Computed values

We ran r2SCAN+rVV10 on ThNiSn(110) covered by Pd(110) (remark: this method failed a lab check: work of separation) and found that its work of separation W_sep is 3.91 J/m2. We ran r2SCAN+rVV10 on Lu2O3(110) covered by Zr3Te(110) (remark: this method failed a lab check: work of separation) and found that its work of separation W_sep is 2.14 J/m2. We ran r2SCAN with HSE06 band edges on the Sc/BP(001) contact (remark: this method failed a lab check: a barrier's change between two contacts on one III–V crystal; this method failed a lab check: a barrier's change between two nitrides or other such compounds on Si or Ge) and found that its n-type Schottky barrier is 1.00 eV and its p-type Schottky barrier is 0.947 eV. When R32 Ni3S2(10-11) on Ia-3 Mg3P2(110), fit 2 is calculated with r2SCAN+rVV10 (remark: this method failed a lab check: work of separation), the work of separation W_sep is 1.00 J/m2. We ran r2SCAN+rVV10 with HSE06 band edges on HfSiO4(110) with a NbRu(101) overlayer (remark: this method failed a lab check: a barrier's change between two metals on one substrate) and found that its n-type Schottky barrier is 2.49 eV and its p-type Schottky barrier is 4.80 eV. We ran r2SCAN+rVV10 on Ca3PI3 (space group I4_132, No. 214) and found that its volume is 32.9 Å^3/atom. As measured, it has a volume of 33.35 Å³/atom (diffraction). When LaSi on amorphous HfO2 is calculated with r2SCAN (remark: a learned potential made the glass), the work function of the metal surface exposed by separating the interface is 2.63 eV and the work of separation W_sep without relaxation is 2.87 J/m2. When Fm-3m TiC(100) on I41/amd ScVO4(110) is calculated with r2SCAN+rVV10, the shortest nearest-neighbour distance across the interface is 1.79 Å and the interface dipole potential step ΔV is -0.446 eV. We ran r2SCAN+rVV10 on tetragonal GeO2(100) covered by RbCaF3(100) and found that its work of separation W_sep is 0.682 J/m2, its shortest nearest-neighbour distance across the interface is 1.90 Å and its interface dipole potential step ΔV is -2.14 eV. When the AlSb(111)B/hexagonal MoS2(0001) interface is calculated with r2SCAN+rVV10 with HSE06 band edges, the VBO (AlSb relative to MoS2) is 1.10 eV and the CBO (AlSb relative to MoS2) is 1.21 eV. We ran r2SCAN+rVV10 on I4/mcm CuAl2(110) on Pm-3m VIr3(111) and found that its work of separation W_sep is 4.54 J/m2, its shortest nearest-neighbour distance across the interface is 2.47 Å and its junction contact potential is -1.03 eV. When ScIr3B (space group Pm-3m, No. 221) is calculated with r2SCAN, the work of adhesion at the interface with Cu(111) calculated with the r2SCAN functional is 3.08 J/m2 and the r2SCAN wetting ratio with Cu(111) is 0.983. When HoPd5Al2 (space group I4/mmm, No. 139) is calculated with r2SCAN, the volume is 15.6 Å^3/atom. When the Si(110)/NiF2(110) interface, coincidence cell 2 is calculated with r2SCAN+rVV10 with HSE06 band edges, the VBO (Si relative to NiF2) is 3.34 eV and the CBO (Si relative to NiF2) is -1.53 eV. When Ru(0001) on MoN(0001) (δ-MoN type) is calculated with r2SCAN+rVV10, the work of separation W_sep is 3.97 J/m2, the min(W_sep, 2γ_metal) is 3.97 J/m2, the θ_c is 77.1 ° and the film–substrate separation is 1.27 Å. When Ba2OTe(001) covered by cubic CdSe(110), coincidence cell 2 is calculated with r2SCAN+rVV10, the work of separation W_sep is 0.409 J/m2, the shortest nearest-neighbour distance across the interface is 2.95 Å and the interface dipole potential step ΔV is 1.66 eV.